Sn3SSe5, two-dimensional crystal by HSE -> calculated band gap Eg 1.5 eV
HfNbS4 (P-4m2) by MACE-MPA-0 (machine-learned potential) -> mean atomic volume 20 Å³/atom
SnGeSi6 (R3m), under 1 GPa by LDA (remark: without LO-TO splitting) -> maximum zone-center phonon frequency (no LO-TO splitting) 492 cm^-1
rock-salt ZrN (Fm-3m) by GGA-PBE -> formation energy -1.7 eV per atom; vs measured: formation enthalpy -87 kcal/mol, or -1.89 eV/atom (298 K)
PbSnS2 (R-3m), with the lattice vectors of PbSnSe2 by HSE06@PBE -> calculated lowest direct bandgap 0.515 eV
A15 Ta3Au, (001)-plane biaxial strain: +0.75% by PET-OMat-S (machine-learned potential) -> mean atomic volume 18 Å³/atom; vs measured: unstrained Ta3Au (Pm-3n): volume 17.78 Å³/atom (diffraction)
TiPBr (P-6m2), (0001)-plane biaxial strain: +1.5% by vdW-DF2 -> total energy per atom referenced to zero strain 4.570 meV atom⁻¹, mean in-plane stress σ∥ (positive = tensile) 1.838 GPa
Ti2Cr2AlN3 (P63mc), -3% biaxial strain in the (0001) plane by GGA-PBE -> calculated band gap Eg 0.0 eV
Al2PAs (P3m1) by GGA-PBE -> volumetric mass density 2.995 g cm⁻³, nearest-neighbor distance averaged over all atoms 2.417 angstrom, cell length a 3.964 angstrom, cell parameter along the c axis 13.02 angstrom, average distance from the Al site to its 4 nearest neighbors 2.433 angstrom
CdI2-type rhodium ditelluride by PET-OMat-S (machine-learned potential) -> min. optical phonon freq. at Γ (imag. as negative) 103.8 cm^-1
BaNi2P2 (I4/mmm), (001)-plane biaxial strain: +2%, cell clamped out of plane by r²SCAN -> density of states N(E) averaged over approximately EF ± 0.2 eV 0.685 states/eV per atom
PtPd3Ni2Si3 (Amm2), ε_[100] = +2%, uniaxial by MS2 -> density of states N(E) averaged over approximately EF ± 0.2 eV 0.215 states/eV per atom
Cs2PtI6 (Fm-3m), -2.4% biaxial strain in the (001) plane by SevenNet-l3i5+D3(BJ) (machine-learned potential) -> mean atomic volume 40 Å³/atom; vs measured: unstrained Cs2PtI6 (Fm-3m): volume 38.59 Å³/atom (diffraction)
lanthanum diiodide (LaI2) (I4/mmm) by LDA -> density of states N(E) averaged over approximately EF ± 0.2 eV 0.416 states/eV per atom, mean magnitude of the group velocity on the Fermi surface 4.221 10⁵ m/s
Nb2Zr2CN (P4mm) by GGA-PBEsol -> volumetric mass density 7.396 g cm⁻³, nearest-neighbor distance averaged over all atoms 2.199 angstrom, cell length a 3.121 angstrom, cell parameter along the c axis 9.090 angstrom, average distance from the Zr site to its first coordination shell 2.265 angstrom
Fe3CoB4 (Pm) by r²SCAN -> minimum first-shell distance around Fe 2.101 angstrom, longest center-to-vertex distance in the Fe coordination polyhedron 2.196 angstrom
TbYNi4 (F-43m), (001)-plane biaxial strain: +1% by PET-OMat-S (machine-learned potential) -> total energy per atom referenced to zero strain 1.438 meV atom⁻¹, mean in-plane stress σ∥ (positive = tensile) 1.468 GPa
Co2Ni2Ag (R-3m) by PET-OMat-S (machine-learned potential) -> K0 163 GPa
Sc2TaNbN4 (P3m1), at 7.5 GPa by LDA -> density of states N(E) averaged over approximately EF ± 0.4 eV 0.120 states/eV per atom
sodalite-type Cd4Al6O12S by PW91 -> calculated lowest direct bandgap 2.754 eV
Pb2CuB2O6 (R-3m), under 12 GPa by r²SCAN -> density of states N(E) averaged over approximately EF ± 0.4 eV 0.185 states/eV per atom, spin polarization near EF -99.96 %, maximum atom-resolved spin moment 0.706 μ_B
GeSi4C5 (P3m1) by GGA-PBEsol -> effective mass of electrons 0.34 m0
magnesiocoulsonite (MgV2O4) by GGA-PBEsol (remark: not the ground state; doubtful: it includes the strain energy of another functional's geometry) -> formation energy -2.4 eV per atom
Ga3AsSb2 (I-4m2), ε_[001] = -1.2%, uniaxial by GGA-PBEsol -> total energy per atom referenced to zero strain 0.734 meV atom⁻¹, uniaxial tensile stress (negative in compression) -0.682 GPa